formula, symmetry, case, functional, result, expt.
PrMgAl4, F-43m, -, r2SCAN+rVV10, mean atomic volume 20.2 Å³/atom, -
Ca3 Mn1 O4, P2/c, "double counting: following, kelvin: 600", PBEsol+DMFT at 600 K, relative DMFT spectral weight of the magnetic ions at the poorer gap edge (taken as 0 for no gap or a gap set by a wide band) 12 %; DMFT average long-lived local moment per Mn atom 4.9 μ_B, -
B2 Ce1 Co3, P6/mmm, -, PBE, ΔHf -0.49 eV atom⁻¹, -
B4 Ir1 Rh4, P6_3/mmc, -, r²SCAN, mean atomic volume 10.8 Å³/atom, -
FeCmO3, Pnma, -, r2SCAN+U, maximum local magnetic moment 6.37 μ_B; magnetization 0.00 T; E(lowest non-FM order) − E(FM) -137 meV per magnetic atom, -
Al2 Mg2 Sb1 Se5, R-3m, -, r2SCAN+rVV10, relative mass loss Δm/m0 for the first Se removal step 19.1 %, -
Ac6 O11 Sr2, R-3m, compare: mixture, LDA, volume in the local-density approximation 17.33 Å³/atom; LDA-calculated formation enthalpy ΔHf at 0 K -3.471 eV atom⁻¹, -
F6 Mo1 W1, P2_1/c, -, r2SCAN+U, calculated band gap Eg 3.52 eV, -
F1 Sb1 Th1, P4/nmm, -, r²SCAN, crystallographic density Dx 9.11 g/cc; formation energy with respect to competing phases 175 meV per atom; cohesive energy Ec 5.42 eV atom⁻¹; Fermi-level density of states 0.09 per eV per atom, -
Cs5 Gd1 Te4, Pmmn, -, PBE, maximum local magnetic moment 6.96 μ_B; magnetization 0.13 T; E(lowest non-FM order) − E(FM) 0.0 meV per magnetic atom, -
Be1 Ge2 Ir3 Mn3, P-62m, -, r²SCAN, crystallographic density Dx 12.06 g/cc; formation energy with respect to competing phases -20 meV per atom; cohesive energy Ec 5.21 eV atom⁻¹; Fermi-level density of states 0.28 per eV per atom, -
P1 Ti1 W1, P-62m, -, "the learned potential PET-MAD, at its own relaxed structure and not DFT's", "relaxed volume (MLIP only) 14.36 Å³/atom; formation energy (MLIP relaxation, no DFT) -0.843 eV atom⁻¹; energy above hull after MLIP-only relaxation 36 meV per atom", -
Ba1 Cd1 Si1, I4_1md, -, r²SCAN, ΔHf -0.38 eV atom⁻¹, -
Cs1 Cu4 Se4, I4/m, -, r²SCAN, crystallographic density Dx 5.78 g/cc; formation energy with respect to competing phases 60 meV per atom; cohesive energy Ec 3.34 eV atom⁻¹; Fermi-level density of states 0.67 per eV per atom, -
Fe1 H6 Sr2, Fm-3m, -, r²SCAN, mean atomic volume 11.3 Å³/atom, -
Li2 Mg1 S2, P6_3mc, -, r2SCANh, calculated band gap Eg 4.77 eV, -
At1 Ba2 Bi1, Fd-3m, -, r2SCAN+rVV10, ΔHf -1.49 eV atom⁻¹, -
Cl3 Mg1 Na1, R-3, -, PBE, ΔHf -1.88 eV atom⁻¹, -
Ag2TcCl6, R-3, -, r2SCAN+rVV10, ΔHf -0.91 eV atom⁻¹, -
barium aluminum pentafluoride (BaAlF5), Pnma, -, r²SCAN, mean atomic volume 14.8 Å³/atom, BaAlF5 (P212121): volume = 13.55 Å³/atom (diffraction)
Lu1 Pt1 Sn1, P-62m, -, r²SCAN, mean atomic volume 20.9 Å³/atom, -
Al2 As1 P1, I-42d, -, r2SCANh, calculated minimum vertical gap between the valence and conduction bands 2.29 eV; crystallographic density Dx 3.08 g/cc; formation energy with respect to competing phases 4 meV per atom, -
Ag2 Au1 Bi1 In5, I-4m2, -, r²SCAN, ΔHf -0.11 eV atom⁻¹, -
Cs4RbBr5, R-3m, -, DD-r2SCANH with spin-orbit coupling, calculated band gap Eg 7.25 eV, -
Ag1 C2 K1 N2, P-31m, -, r²SCAN, ΔHf -0.05 eV atom⁻¹, Ag1 C2 K1 N2 (P-31c): formation enthalpy = -0.0282 eV/atom (298.15 K)
Al4 Ba1 Eu1 O8, P-31m, -, r²SCAN, ΔHf -3.30 eV atom⁻¹, -
Li1 Mn1 Sb1 Te3, Cm, -, r2SCAN+rVV10, ΔHf -0.50 eV atom⁻¹, -
Co1 Li1 O4 Sb1, Imma, -, r2SCAN+U, calculated band gap Eg 1.80 eV, -
anti-CdCl2-type Cs2O, R-3m, -, r2SCAN+rVV10, ΔHf -1.20 eV atom⁻¹, formation enthalpy = -346 kJ/mol (anti-CdCl2 type)
Cs1 Lu3 O5, Pnma, -, r2SCANh, calculated band gap Eg 5.04 eV, -
TlCuAuO4, C2/c, -, r²SCAN, calculated band gap Eg 0.27 eV, -
KBiFe2O5, P4/mmm, -, r2SCAN+rVV10, ΔHf -1.67 eV atom⁻¹, -